DFT results

Crystal  Symmetry  System  lab value  Method  Result
MgAl2O4  Imma  -  -  vdW-DF  computed smallest direct gap 4.567 eV
BeLiP  No. 129  -  volume = 13.15 Å³/atom (diffraction)  LDA  volume 12.4 Å³ per atom
AlScN2  No. 123  [100]–[001] shear strain: +4.5%  -  PBEsol  electron effective mass 0.20 electron masses
Cr3Si-type PtNb3  -  pressure: 2 GPa  -  PBEsol  lowest optical phonon at the zone centre (negative if imaginary) 70.05 cm⁻¹
GaIn3As2Sb2  No. 160  uniaxial strain ∥ [11-20]: +1%  -  PET-OMat-S (machine-learned potential)  volume 31.6 Å³ per atom
Co8W3Ti  No. 115  keeping the TiNb3Co8 lattice  -  r2SCAN  density of states within about 0.4 eV of the Fermi level 1.097 states/eV per atom; spin polarisation near the Fermi level -21.26 %; largest spin moment on one atom 1.670 μB
cubic perovskite SnPbO3  -  -  SnPbO3 (Fd-3m): band gap = 2.8 eV (powder, UV-vis diffuse reflectance)  PW91  computed band gap 0.99 eV
Li6O2ClBr  No. 123  -  -  PBEsol  computed smallest direct gap 4.523 eV